At the HSE06 level, the sodium zinc tin selenide Na2ZnSnSe4 (space group I-42m, No. 121) shows a volume of 24.5 Å³ per atom.

At the MACE-MPA-0 (machine-learned potential) level, the lead silicide PbSi3 (space group P-4m2, No. 115) shows a volume of 25.1 Å³ per atom.

According to vdW-DF2, CHN5O3 (space group Cc) has a volume of 11.4 Å³ per atom. In experiments on it, the volume is 11.22 Å³/atom (173 K, diffraction).

At the PBEsol level, In2Al5Sb6As (space group R3m, No. 160) (-3% biaxial strain in the (0001) plane) shows a volume of 28.6 Å³ per atom.

According to r²SCAN, the hafnium cobalt carbide Hf2Co6C (space group Fm-3m, No. 225) has a volume of 11.4 Å³ per atom.

At the MACE-MPA-0 (machine-learned potential) level, Mg2Cd2SSe3 (space group P3m1, No. 156) shows a volume of 27.7 Å³ per atom.

According to PBEsol, intermetallic Cr3Al4Ga4 (space group Cm, No. 8) has a volume of 13.7 Å³ per atom.

At the r²SCAN level, Au4In3Sn3 (space group P2/c) shows a volume of 24.0 Å³ per atom.

At the r²SCAN level, Sc3PS2 (space group C2/c, No. 15) shows a volume of 18.2 Å³ per atom.

At the SevenNet-l3i5 (machine-learned potential) level, Rb3TeO3F3 (space group R3, No. 146) shows a volume of 20.0 Å³ per atom.

According to PET-OMat-S (machine-learned potential), intermetallic VAg2 (space group C2/m, No. 12) has a volume of 16.9 Å³ per atom.

According to PET-MAD-S 1.6 (machine-learned potential), the niobium titanium selenide NbTiSe4 (space group Cmmm, No. 65) has a volume of 23.3 Å³ per atom.

According to PET-MAD-S 1.6 (machine-learned potential), AuCd2InSe4 (space group Cm) has a volume of 28.2 Å³ per atom.

At the PET-MAD-S 1.6 (machine-learned potential) level, intermetallic Ta3W2 (space group I4/mmm, No. 139) shows a volume of 17.1 Å³ per atom.

At the rev-vdW-DF2 level, CIN (space group Pmmn) shows a volume of 26.0 Å³ per atom.

At the optPBE-vdW level, the calcium magnesium copper arsenide CaMgCu2As2 (space group P-3m1, No. 164) shows a volume of 18.7 Å³ per atom.